Calculated properties

1. gamma-SnCsBr3: hybrid DFT (HSE06) calculated least direct gap 1.27 eV
2. FeMnCsS3 (space group C222_1, #20): r²SCAN+rVV10 calculated least direct gap 0.91 eV
3. Co2HTeO6 (space group P2_1, #4): DFT (r2SCAN) calculated least direct gap 0.45 eV
4. Na2Li2BaTe3 (space group P4mm): hybrid DFT (HSE06) calculated least direct gap 2.39 eV
5. CrNaKO4 (space group Imma, #74): r²SCAN+U calculated least direct gap 3.07 eV
6. NbI2Cl2 (space group Immm, #71): r²SCAN+rVV10 calculated least direct gap 1.17 eV
7. LuF3 (space group Pm-3m, #221): DFT (r2SCAN) calculated least direct gap 6.65 eV
8. Lu2HfO4S (space group Cmc21): hybrid DFT (HSE06) calculated least direct gap 4.70 eV
9. InAuHf (space group F-43m, #216): hybrid DFT (HSE06) calculated least direct gap 1.18 eV
10. HgPtCs2 (space group Fm-3m, #225): hybrid DFT (HSE06) calculated least direct gap 1.01 eV
11. CsPt2S3 (space group R-3m): hybrid DFT (HSE06) calculated least direct gap 2.20 eV
12. ZnBe5N4 (space group P-3m1): hybrid DFT (HSE06) calculated least direct gap 1.92 eV
13. K2TlSbTe4 (space group I-42m): hybrid DFT (HSE06) calculated least direct gap 1.29 eV
14. Ag3AsO4 (space group I-42m, #121): hybrid DFT (HSE06) calculated least direct gap 1.63 eV [experimental value: Ag3AsO4 (P-43n): band gap 1.55 eV (powder, diffuse reflectance)]
15. NaB2F7 (space group P1, #1): DFT (r2SCAN) calculated least direct gap 9.09 eV
16. La2Th5O13 (space group R-3m): hybrid DFT (HSE06) calculated least direct gap 5.66 eV
17. stannite ZnCu2SiTe4 (space group I-42m, #121): HSEsol calculated least direct gap 1.18 eV, density 5.84 g/cm³, energy above competing phases -8 meV/atom [experimental value: band gap 1.47 eV (stannite, 300 K, direct), density 5.77 g/cm³ (stannite, 300 K, X-ray)]
18. K2LiScSb2 (space group P-4m2): PBE0 calculated least direct gap 2.88 eV, density 3.26 g/cm³
19. CrCo3Li4O8 (space group P-3m1, #164): r²SCAN+U calculated least direct gap 1.70 eV
20. UNi3O6 (space group C2/m, #12): hybrid DFT (HSE06) calculated least direct gap 2.70 eV
21. HgMnV2O6 (space group I4/mmm): r²SCAN+U calculated least direct gap 2.05 eV
22. Li3CaF5 (space group Immm): hybrid DFT (HSE06) calculated least direct gap 9.72 eV
23. PtSe2Br6 (space group P-1, #2): hybrid DFT (HSE06) calculated least direct gap 2.27 eV
24. ZnBa2N2 (space group I4/mmm, #139): hybrid DFT (HSE06) calculated least direct gap 1.34 eV